Computed values

* hcp cadmium metal: r²SCAN modulus of elasticity in shear (isotropic) 23.1 GPa, Young's modulus (isotropic average) 59.7 GPa, isotropic Poisson's ratio 0.291, elastic constant C<sub>11</sub> 127 GPa, elastic constant C<sub>12</sub> 47.5 GPa, elastic constant C<sub>13</sub> 32.4 GPa; vs measured: shear modulus 24.1 GPa, Young's modulus 55 GPa (close-packed hexagonal), Poisson's ratio 0.3 (293 K, isotropic solid), C11 115.8 GPa (hcp, single crystal), C12 40.4 GPa (hcp, single crystal, 298 K), C13 39.9 GPa (hexagonal, single crystal, 300 K)
* rock-salt chromium mononitride in Fm-3m, #225: r2SCAN0 (remark: without LO-TO splitting) highest optical phonon frequency at Γ 446 cm^-1; vs measured: CrN (Fm-3m): highest zone-centre phonon 403 cm⁻¹ (film, 300 K, far-infrared ellipsometry)
* FeB-type YPt: SCAN average volume per atom 21.8 Å³ per atom
* rock-salt KCl in Fm-3m: r2SCANh (remark: of the electrons alone, at long wavelengths) real part of the refractive index 1.49, Δn 0.000; vs measured: refractive index 1.5 (at 2500 nm)
* BaAg<sub>2</sub>SnS<sub>4</sub> in I222, #23: r²SCAN energy required to separate the solid into free neutral atoms 3.77 eV per atom
* wolframite-type zinc tungsten oxide: r²SCAN (remark: of the electrons alone, at long wavelengths) real part of the refractive index 2.20, Δn 0.158; vs measured: refractive index 2.19 (single crystal, at 633 nm)
* epsilon-tellurium(IV) iodide: r2SCAN-L formation enthalpy -0.12 eV per atom; vs measured: TeI4 (phase not stated): formation enthalpy -42.16 kJ/mol (298.15 K, e.m.f.)
* calcium metatantalate in Pnma, #62: B3LYP cell length a 11.213 angstrom, b-axis length 7.559 angstrom, unit cell dimension c 5.423 angstrom; vs measured: a = 11.068, b = 7.505, c = 5.378 Å (diffraction, on the paper's own axes)
* NaSc(SeO3)2 in Pnma, on the r2SCAN structure: B3LYP theoretical minimum direct band gap 5.81 eV; vs measured: optical gap 5.5 eV (298 K, UV-vis diffuse reflectance)
* Ba<sub>4</sub>Ag<sub>3</sub>Ge<sub>20</sub> in Pm-3n, #223: BLYP cell length a 11.279 angstrom; vs measured: a = 10.84 Å (diffraction)
* LuMnO3 in P63cm: GGA-PBE total magnetic moment per atom 0.27 μ_B/atom
* γ-germanium(IV) nitride in Fd-3m, #227: BEEF-vdW average volume per atom 10.3 Å³ per atom
* Ru2CeSi2 in I4/mmm: BEEF-vdW average volume per atom 17.2 Å³ per atom; vs measured: volume 17.15 Å³/atom (diffraction)
* orthorhombic heptachromium tricarbide: r2SCAN0 total magnetic moment per atom 0.40 μ_B/atom
* ytterbium hexaboride in Pm-3m, #221: revPBE+D3 cell length a 4.084 angstrom; vs measured: a = 4.16 Å (cubic)
* zirconium dodecaboride in Fm-3m, #225: PBE+D3 modulus of elasticity in shear (isotropic) 214 GPa, Young's modulus (isotropic average) 496 GPa, isotropic Poisson's ratio 0.159, elastic constant C<sub>11</sub> 450 GPa, elastic constant C<sub>12</sub> 138 GPa, elastic constant C<sub>13</sub> 138 GPa; vs measured: C11 443 GPa (low-temperature measurement), C12 129 GPa (low-temperature measurement)
* NaCl-type thorium monosulphide: GGA-PBEsol average volume per atom 22.6 Å³ per atom; vs measured: volume 22.80 Å³/atom (diffraction)
* scheelite-type europium(II) tungstate: GGA-PBE formation enthalpy -2.65 eV per atom
* Ba<sub>2</sub>In<sub>2</sub>Se<sub>5</sub> in Pbca, #61: BEEF-vdW cell length a 12.537 angstrom, b-axis length 13.977 angstrom, unit cell dimension c 13.518 angstrom; vs measured: a = 12.225, b = 13.657, c = 13.182 Å (diffraction, on the paper's own axes)
* EuIrGe<sub>3</sub> in I4mm, #107: r2SCAN+D3 formation enthalpy -0.66 eV per atom
* o-LuFeO<sub>3</sub>: HSE06+D3 (remark: in its own antiferromagnetic order) total magnetic moment per atom 0.00 μ_B/atom; vs measured: saturation moment per atom 0.0108 μB (orthoferrite, in a saturating field, weak ferromagnetic moment of canted antiferromagnet)
* B2 NiAl in Pm-3m: r2SCAN-L formation enthalpy -0.64 eV per atom; vs measured: formation enthalpy -120 kJ/mol (thermochemical measurement)
* LaCOB in Cm, #8: optB88-vdW cell length a 8.149 angstrom, b-axis length 16.104 angstrom, unit cell dimension c 3.622 angstrom, ∠(a, c) 101.27 °; vs measured: a = 8.168, b = 16.081, c = 3.63 Å (X-ray diffraction, on the paper's own axes)
* YInO3 in P63cm: GGA-PBE low-frequency dielectric constant 14.2; vs measured: static permittivity 10 (295 K, impedance spectroscopy)